Calculated properties

When Sc2ZrSb2Te [P63/mmc, No. 194] is calculated with r2SCAN, the calculated energy band gap is 0.00 eV.
When SrLa2ON2 [P3m1, No. 156] is calculated with r²SCAN+rVV10, the formation energy from the elements is -2.05 eV per atom.
We ran r2SCAN on ScPa3N6 (scandium protactinium nitride) [R-3, No. 148] and found that its ion-clamped dielectric constant is 9.03, its frequency of the lowest-lying optical mode is 71 cm-1, its frequency of the highest optical mode at the Γ point (LO–TO splitting included) is 670 cm-1, its refractive index for light polarised along the slowest principal axis is 3.05 and its maximum principal value of the scandium Born effective charge tensor is 5.00 e.
We ran HSE06 on SiP2OF2 [P-1, No. 2] and found that its calculated minimum direct energy gap is 1.50 eV.
We ran isotropic Eliashberg theory in PBEsol on intermetallic PtHg4 [Im-3m, No. 229] and found that its superconducting transition temperature from isotropic Eliashberg theory is 0.0 K.
When YTe [P-6m2] is calculated with r²SCAN+rVV10, the maximum local moment m_max is 0.33 μB, the magnetisation μ_0M is 0.17 T, the magnitude of the spin polarisation of the Fermi-level density of states is 17 % and the FM stabilisation energy against the most favourable competing order is 34 meV per magnetic atom.
We ran r2SCAN on Sr3CdZn5O9 (strontium cadmium zinc oxide) [Cc, No. 9] and found that its ΔE vs. competing phases is 57 meV/atom and its cohesive energy of the solid is 4.18 eV per atom.
We ran HSE06 on BaI2 (barium iodide) [P4/nmm, No. 129] and found that its volume is 44.8 Å³/atom. Experiment gives BaI2 (Pnma) a volume of 42.18 Å³/atom (diffraction).
When HgPt4S5 (mercury platinum sulfide) [P2/c, No. 13] is calculated with r²SCAN, of the electrons alone, at long wavelengths, the double refraction is 0.639 and the refractive index is 3.526.
When CdHSI [Pmn21, No. 31] is calculated with DD-r²SCANH with spin-orbit coupling, the calculated energy band gap is 2.75 eV.
When α-PbO is calculated with r²SCAN+rVV10, an upper bound, the potential well depth ΔE of the polar state is 0.0 meV/atom and the energy barrier for polarization reversal is 0.0 meV/atom.
When intermetallic PdIn2Sn2 [P4bm, No. 100] is calculated with r2SCAN, the width of the spectral range with hyperbolic behavior is 0.00 eV, the CIELAB chroma is 1, the perceptual lightness L* is 89, the CIE a* is 0.00, the yellowness (b*) is 0.00 and the minimum ħω_p over polarizations is 5.09 eV.
We ran r2SCAN on MgB2C2 [I4/mcm] and found that its volume is 9.1 Å³/atom.
When La3ScO (lanthanum scandium oxide) [Pm-3m, No. 221] is calculated with PET-OMat, quasi-harmonic to first order, on a structure that the potential relaxed and DFT didn't, the MLIP-predicted c-axis CTE at 300 K is 11.9 ppm/°C.
When RbAsO2 [I-4, No. 82] is calculated with r2SCAN, the calculated energy band gap is 3.84 eV.
We ran r2SCAN on KSrSb (potassium strontium antimonide) [P4/nmm, No. 129] and found that its volume is 37.5 Å³/atom.
When TlPb6S7 (thallium lead sulfide) [R-3, No. 148] is calculated with anisotropic Eliashberg theory in PBEsol, the T_c (aniso. Eliashberg) is 3.3 K.
When NaCoO2 (sodium cobalt oxide) [P63/mmc, No. 194] (temperature: 300) is calculated with r²SCAN+U, the MFP above which phonons contribute half of κ_L at 300 K from the Boltzmann transport equation with r²SCAN+U is 42.8 nm.
When CaIrH3 [Pm-3m] is calculated with phonons alone in r²SCAN, at 300 K, the r2SCAN electron mean free path at 300 K is 52.1 nm.
When Cs2AgPdI5 (cesium silver palladium iodide) [Pmm2, No. 25] is calculated with r²SCAN+rVV10, the net magnetization is 0.00 Bohr magnetons per atom.
When ScIr3B [Pm-3m] is calculated with PBEsol, the electron–phonon coupling constant times mean square phonon energy is 130 meV² and the ω_log is 13.2 meV.
When Ge4HBr3·2H2O [P1, No. 1] is calculated with HSE06, the calculated energy band gap is 1.32 eV.
When Heusler MgNi2In [Fm-3m] is calculated with linear response in r²SCAN, the λ_ep (r2SCAN) is 0.24.
We ran r2SCAN on intermetallic PdPb2 [Fm-3m, No. 225] and found that its calculated density is 11.28 g/cm³, its ΔE vs. competing phases is 17 meV/atom, its cohesive energy of the solid is 3.45 eV per atom and its density of states at the Fermi energy is 0.46 per eV per atom.